Simulation summary

formula; space group; case; theory; remark; result; measured
Ni₄LaSr; No. 216; -; r2SCAN+rVV10; -; total magnetic moment per atom 0.00 μB/atom; -
CsSb₂Se₄; No. 2; -; an optimally tuned hybrid (PBE-based, with a spin-orbit correction); -; offset of the lowest direct gap above the band gap, calculated with the optimally tuned hybrid 0.37 eV; -
Na₅O₄H₃; No. 8; -; HSE06; -; theoretical smallest direct band-gap energy Eg,dir 3.03 eV; -
RhSm₂Si₂; No. 12; -; r2SCAN; -; formation energy -0.98 eV/atom; -
CdCl2; R-3m; (0001) surface, against: Si; r2SCAN+rVV10; -; "ionization energy calculated with the slab's functional 8.26 eV; electron affinity (EA) from the exchange-correlation functional used for the slab 4.14 eV"; -
Be₂LaSi₂; No. 139; -; PBE; -; "density 4.42 g/cc; energy above the convex hull of competing phases 38 meV/atom; E_coh per atom 4.52 eV/atom; total DOS at the Fermi energy 0.41 per eV per atom"; -
Si: silicon with 2 C and 1 O added, and 1 Si removed, structure 19d19f; -; -; our DFT code (PBEsol); -; energy referenced to the starting point -1.41 eV; -
Sn impurity in Al₃₆Ga₁₂N₄₈ strained by +2%; -; -; HSE (32% exact exchange); -; energy relative to the unstrained binaries 15 meV per cation; -
Ga₂Ni₂Si; No. 164; -; r2SCAN; -; "density 7.27 g/cc; energy above the convex hull of competing phases 22 meV/atom; E_coh per atom 4.33 eV/atom; total DOS at the Fermi energy 0.24 per eV per atom"; -
AuBaP(1 0 0); No. 63; -; r2SCAN+rVV10; -; E_vac − E_VBM 3.72 eV; -
Pt₂YB; No. 180; -; r2SCAN; -; total magnetic moment per atom 0.00 μB/atom; -
BaRh2B2; I4/mmm; (001) surface; r2SCAN; -; E_surf 0.87 J/m²; -
Al₆Th₂Tb; No. 191; compare: mixture; BEEF-vdW; -; "energy of formation ΔEf at the BEEF-vdW level -0.450 eV/atom; formation energy uncertainty from the BEEF-vdW ensemble 0.088 eV/atom; spread of ΔE = E − E(competing-phase mixture) 46 meV/atom; fraction of the ensemble in which it is lower in energy than the mixture of competing phases 35 %"; -
Be₃K₂S₄; No. 72; -; HSE06; -; theoretical smallest direct band-gap energy Eg,dir 4.51 eV; -
NaBaSb; P-62m; -; r2SCAN+rVV10; -; total magnetic moment per atom 0.00 μB/atom; -
Si₄BC₄P; No. 160; -; r2SCAN; -; total magnetic moment per atom 0.00 μB/atom; -
LiMg2AlO4; Cmmm; -; r2SCAN; -; "self-trapped hole (STH) binding energy 0.85 eV; single-particle level of the hole polaron measured from the VBM 2.54 eV"; -
RhTeI; No. 164; -; vdW-DF-cx; -; "energy barrier for interlayer sliding 2.42 meV/Å^2; energy barrier for interlayer sliding at the more resistant gap if two exist 14.85 meV/Å^2"; -
Ge, doped with 10^20 cm⁻³ Ga, grown at 900 °C; -; -; HSE (25% exact exchange in Si, 33% in Ge) defect energies with mass action; -; "log₁₀(p/cm⁻³) 20.00; supersaturation in energy terms -0.511 eV"; -
InCdAgS₃; No. 1; compare: mixture; PBEsol against the same mixture; -; ΔE vs. competing-phase mixture (PBEsol) 12 meV/atom; -
LiPt2Al; Fm-3m; (110) surface; r2SCAN; -; E_surf 1.41 J/m²; -
B-doped diamond (C) with a dopant concentration of 10^18.75 cm⁻³, annealed at 575 °C after growth at 1700 °C and a hydrogen pressure of 10^−3 bar; -; -; VASP (PBEsol with hybrid band edges); "hydrogen from H2 or its compound with the anion, whichever gives it the lower chemical potential; in holes, at the solubility limit"; log₁₀(doping limit/cm⁻³) 17.76; -
HfO2: monoclinic HfO2 with 1 N and 1 H added, structure a4138f; -; -; our DFT code (PBEsol); -; energy referenced to the starting point -0.20 eV; -
RuSc₂; No. 140; no spin; PBE; -; "density 5.29 g/cc; E_coh per atom 5.43 eV/atom; total DOS at the Fermi energy 0.66 per eV per atom"; -
tin thiohypodiphosphate; No. 7; -; r2SCAN+rVV10; -; atomic volume 23.4 Å3/atom; volume 22.86 Å³/atom (diffraction)
AlInZnSe₄; No. 82; -; HSE06; -; theoretical band-gap energy 2.46 eV; -
Pd₄Tb₈CaBa₃O₂₀; No. 30; -; r2SCAN; -; formation energy -2.96 eV/atom; -
niobium-doped MoSe₂ with a dopant concentration of 10^20.7 cm⁻³, grown at 1100 °C and anion share 0.8; -; -; VASP (PBEsol); -; "log₁₀(p/cm⁻³) 20.70; acceptor binding energy 0.0840 eV; log₁₀ of the solute saturation concentration in cm⁻³ 21.15; supersaturation in energy terms -0.327 eV"; -
GaRh₂La₂; No. 64; -; r2SCAN; -; total magnetic moment per atom 0.00 μB/atom; -
AlLaSi; No. 109; -; r2SCAN; -; atomic volume 22.9 Å3/atom; -
ErNa₃Cl₆; No. 70; -; r2SCAN+rVV10; -; atomic volume 25.4 Å3/atom; ErNa3Cl6 (P21/c): volume 25.21 Å³/atom (diffraction)
Ac3Al3Si3O12N2; C2; -; r2SCAN; -; "ionisation energy of a hydrogen-like donor 55.21 meV; effective Bohr radius of a hydrogenic donor 9.4 Å; ε_static (point-charge screening) 14.2"; -